Calculated properties

crystal, space group, case, method, remark, calculated band gap [eV], lab value
TiTa3Nb4, P4/mmm, -, HISS, -, 0.00, -
Ti-Ag compound TiAg, Pmma, (010)-plane biaxial strain: -2.4%, HSE03, -, 0.00, -
potassium rubidium magnesium arsenide (K₃RbMgAs₂), R3m, -, PBEsol0, -, 1.48, -
TiTaNbC3, P-3m1, -, BLYP, -, 0.00, -
ZnTlAlSe₃Te, P1, "(001) biaxial strain, ε∥ = -1.5%, ε⊥ = 0", DFT-PBEsol, -, 0.27, -
rubidium potassium copper chloride (Rb₂KCu₃Cl₆), C2/m, -, HISS, -, 5.46, -
Ga₂SbS₄, I4/m, (001)-plane biaxial strain: +1.6%, mBEEF, "doubtful: a missing or small moment may come from starting with too little spin, or none", 0.00, -
vanadium thallium fluoride (VTl₂F₄), I4/mmm, (001)-plane biaxial strain: +2.4%, hybrid DFT (HSE06), -, 1.46, -
Mo-Zn compound MoZn₇, Fm3̄m, -, hybrid DFT (HSE06), -, 0.00, -
cobalt aluminum germanide (Co₄Al₃Ge), P4/mmm, (001)-plane biaxial strain: -1%, DFT (r2SCAN), -, 0.00, -
zinc diphosphide (ZnP₂), Pna2₁, -, HSEsol+SOC, -, 2.10, "ZnP2 (P43212): band gap 2.1 eV (single crystal, indirect gap)"
Ta2Co3Cu, R-3m, -, hybrid DFT (HSE06), -, 0.00, -
Sn2CGe, P3m1, -, hybrid DFT (HSE06), -, 0.00, -
Rb₂Sc₂F₄Br₃Cl, I4mm, -, hybrid DFT (HSE06), -, 5.16, -
calcium lanthanum zirconium oxide (CaLaZr₂O₆), R32, using the CaLaTi₂O₆ cell parameters, DFT (r2SCAN), -, 0.00, -
WC-type molybdenum monocarbide, -, (0001)-plane biaxial strain: +2%, TM, -, 0.00, "unstrained MoC (phase not stated): band gap 0 eV (a metal, no gap)"
Na₂InAlSe₂S₂, C2, -, DFT (r2SCAN), -, 2.88, -
ordered Ba₀.₃₇₅Sr₀.₆₂₅Si₂, Pm, -, hybrid DFT (HSE06), -, 1.28, -
CuCdHgAs₂O₈, P1, -, hybrid DFT (HSE06), -, 2.87, -
barium bismuth niobium oxide (Ba₂BiNbO₆), R3̄, -, hybrid DFT (HSE06), -, 3.17, "Ba2BiNbO6 (double perovskite, R-3): band gap 2.8 eV (film, 300 K, UV-vis-NIR absorption)"
zinc hafnium nitride (ZnHfN₂), I4₁/amd, -, hybrid DFT (HSE06), -, 1.77, -
ordered PbSe₀.₆Te₀.₄, Immm, at p = 2 GPa, hybrid DFT (HSE06), -, 0.62, -
Ta₂CuRuNi₂Ga₂, C222, -, HISS, -, 0.00, -
tetraphosphorus triselenide (P₄Se₃), Pnma, -, DFT (LDA), -, 1.52, -